First-principles data

| Formula | Space group | Case | experiment | Method | Remark | Result |
|---|---|---|---|---|---|---|
| ordered Ta₀.₂₅Nb₀.₇₅ | #225 | vanadium substitutional on Ta, 1 in 8 | - | DFT-PBE | doubtful | density of electronic states g(E) within roughly 0.4 eV on either side of the Fermi level 1.395 states/eV per atom |
| HSnPO3 | Cc | sheet, 2 layers | - | rev-vdW-DF2 | - | CBM depth below vacuum 2.52 eV |
| RuCoSi₂ | #123 | - | - | SevenNet-0 (machine-learned potential) | - | isotropic shear modulus μ (Hill approximation) 43.45 GPa; Young's modulus E in the Hill approximation 121.8 GPa; elastic modulus C11 238.9 GPa; elastic modulus C12 164.6 GPa; elastic modulus C13 187.9 GPa; elastic modulus C33 349.1 GPa |
| BiAs | C2/m | (100) surface, 10.8 Å film | - | DFT-PBE | doubtful: it includes the strain energy of another functional's geometry | surface energy σ 0.12 J/m2 |
| ordered Sb₂S₁.₅Te₁.₅ | #12 | (010) face, 8.1 Å film | - | DFT (LDA) | - | CBM depth below vacuum 4.30 eV |
| ferroelectric lithium tantalate | #161 | - | bulk modulus 125.9 GPa (single crystal, 298 K, constant E, Reuss value from measured single-crystal elastic constants) | DFT-r2SCAN | - | incompressibility 134 GPa |
| VCoSi | #216 | - | - | PET-OMat-S (machine-learned potential) | - | incompressibility 190 GPa |
| V₃B₄ | #71 | (100) face, 5.9 Å film | - | DFT-PBEsol | - | surface energy σ 4.18 J/m2 |
| SnPb₂Mg₃Se₆ | #12 | (010) face, 6.2 Å film | - | DFT-PBEsol | doubtful: it includes the strain energy of another functional's geometry | surface energy σ 0.62 J/m2 |
| ordered Zr₀.₅Ti₀.₅Si₂ | #22 | - | - | PET-MAD-S 1.6 (machine-learned potential) | - | formation energy -0.49 eV per atom |
| ordered W₀.₅Mo₀.₅SSe | #156 | - | W0.5Mo0.5SSe (alloy, P63/mmc): optical gap 1.74 eV (nanostructure, UV-Vis absorbance) | HSE03 | - | theoretical largest spacing between adjacent energy levels near the Fermi level 1.137 eV; theoretical ε(lowest unoccupied) − ε(highest occupied) 1.137 eV |
| ordered Sn₀.₅Si₀.₅C | #186 | - | - | DFT-PBE | - | cell length a 3.342 Å; c-axis length 11.05 Å |